orthorhombic Cr₂B₃ in Cmcm, orthorhombic / optPBE-vdW / electronic density of states near the Fermi level (within about 0.4 eV): 0.662 states/eV per atom
monoclinic GaLi₂Rh in P2₁/m, monoclinic / PET-OMAD-S (machine-learned potential) / enthalpy of formation: -0.4 eV atom⁻¹
tetragonal ZnRu₄V₂Si in P4/mmm, tetragonal, (1,1) superlattice / TM / calculated bandgap energy: 0.0 eV
trigonal ScLuSe₂ in P3̄m1, trigonal, (4,4) superlattice / PET-MAD-S 1.6 (machine-learned potential) / Voigt–Reuss–Hill shear modulus: 48.76 GPa / aggregate Young's modulus Y (VRH): 123.4 GPa / Hill-averaged Poisson ratio: 0.266 / speed of sound (longitudinal, polycrystalline): 4.561 km/s / transverse acoustic velocity v_T in polycrystalline form: 2.576 km/s / Debye temperature Θ_D from the average sound velocity: 307.5 K
tetragonal RuWTa₂Hf₂ in P4/mmm, tetragonal, (1,1) superlattice / MACE-MPA-0 (machine-learned potential) / atomic volume: 18 Å³/atom
tetragonal MgSr₃Se₂S₂ in P4mm, tetragonal, (2,2) superlattice / GGA-PBEsol / atomic volume: 26 Å³/atom
La2Ir2Zn in Immm / DFT-LDA / electronic density of states near the Fermi level (within about 0.4 eV): 0.638 states/eV per atom
trigonal SnInCu₆ in P3̄m1, trigonal, (2,2) superlattice / SevenNet-0 (machine-learned potential) / atomic volume: 14 Å³/atom
tetragonal Ir₂VTa in P4/mmm, tetragonal, (1,1) superlattice / PET-OMat-S (machine-learned potential) / bulk modulus K: 261 GPa
MgHgCd2Se4 in I-4, 1 + 1 superlattice / r2SCAN meta-GGA / atomic volume: 28 Å³/atom
SrAgBiSe3 in P21/m / SevenNet-0+D3(BJ) (machine-learned potential) / Voigt–Reuss–Hill shear modulus: 15.69 GPa / aggregate Young's modulus Y (VRH): 41.63 GPa / Hill-averaged Poisson ratio: 0.327 / speed of sound (longitudinal, polycrystalline): 3.016 km/s / transverse acoustic velocity v_T in polycrystalline form: 1.529 km/s / Debye temperature Θ_D from the average sound velocity: 171.2 K
orthorhombic SnSb in Pmna, orthorhombic, (4,4) superlattice / GGA-PBEsol / atomic volume: 28 Å³/atom [experiment: SnSb (Fm-3m): volume 28.79 Å³/atom (diffraction)]
rhombohedral Ga₂ZnCuZr₂Hf₂ in R3̄m, rhombohedral, (2,2) superlattice / SCAN / calculated bandgap energy: 0.0 eV
orthorhombic NiCoHf₂ in Amm2, orthorhombic / PET-OMat-S (machine-learned potential) / enthalpy of formation: -0.5 eV atom⁻¹
Sc₂Se₃, atomically thin sheet, bilayer, parallel stacking, Se over Sc / r2SCAN meta-GGA / electron affinity χ: 4.9 eV
orthorhombic Al₂Pt₂Co₂TiTa in Pmm2, orthorhombic, (1,1) superlattice / MACE-MPA-0 (machine-learned potential) / atomic volume: 14 Å³/atom
cubic Tl₆Zr in Fm3̄m, cubic / HSE06 hybrid DFT / atomic volume: 28 Å³/atom
LiHg2InSe2S2 in C2, 1 + 1 superlattice / DD-PBE0 / calculated bandgap energy: 1.3 eV
HfTiCr4 in Pmma, 2 + 2 superlattice / MS-B86bl / electronic density of states near the Fermi level (within about 0.4 eV): 0.692 states/eV per atom
SnAsSe3, sheet, two layers, turned 180°, Se over a deeper Se / BEEF-vdW / WF: 5.5 eV
CoSe, atomically thin sheet, untwisted bilayer, Se facing a hollow of the other layer / HSE06 hybrid DFT / WF: 4.5 eV
cubic PbSnW₆ in Pm3̄, cubic, (1,1) superlattice / SCAN / reflectance at 589 nm: 54.65 % / n(589 nm): 4.579 / extinction coefficient at 589 nm: 3.043 / n(193 nm): 1.965 / extinction coefficient at 193 nm: 2.520
orthorhombic AlCo₂ZrY in Imm2, orthorhombic / r2SCAN meta-GGA / a: 4.033 Å / cell length b: 5.332 Å / lattice constant c: 7.887 Å / density ρ: 6.363 g/cm³ / average nearest-neighbor distance ⟨d_NN⟩: 2.553 Å / avg. distance from Co to its 10 NNs: 2.723 Å
rhombohedral Mo₄C₃ in R3̄m, rhombohedral / r2SCAN meta-GGA / a: 3.096 Å / lattice constant c: 28.91 Å / density ρ: 8.716 g/cm³ / average nearest-neighbor distance ⟨d_NN⟩: 2.115 Å / avg. distance from Mo to its 3 NNs: 2.120 Å
rhombohedral CaAsH in R3m, rhombohedral / GLLB-SC / CBM effective mass: 0.37 m_e
tetragonal USbTe in P4/nmm, tetragonal / HSE06 hybrid DFT / magnetic moment per atom: 0.9 Bohr magnetons per atom [experiment: saturation moment per atom 0.6433 μB (2 K, vibrating-sample magnetometry)]
Y2InGaC2O2 in P3m1, 2 + 2 superlattice / DFT-LDA (remark: doubtful: it includes the strain energy of another functional's geometry) / enthalpy of formation: -1.4 eV atom⁻¹
CrN in Pnma / LAK / reflectance at 589 nm: 54.93 % / n(589 nm): 3.350 / extinction coefficient at 589 nm: 3.288 / n(193 nm): 2.585 / extinction coefficient at 193 nm: 1.944 [experiment: CrN (Fm-3m): refractive index 2.466 (film, at 564 nm)]
monoclinic Li₂RbTlTeSe in Pm, monoclinic, (4,4) superlattice / MACE-MPA-0 (machine-learned potential) / atomic volume: 29 Å³/atom
GaNi₃Te₂, atomically thin sheet / PET-OMat-S (machine-learned potential) (remark: doubtful: it includes the strain energy of another functional's geometry) / enthalpy of formation: -0.3 eV atom⁻¹
orthorhombic Zr₆Si₂BC in Amm2, orthorhombic, (2,2) superlattice / PET-OMat-S (machine-learned potential) / enthalpy of formation: -0.7 eV atom⁻¹
cubic Nb₆GeSb in Pm3̄, cubic, (1,1) superlattice / sX-LDA / electronic density of states near the Fermi level (within about 0.4 eV): 0.829 states/eV per atom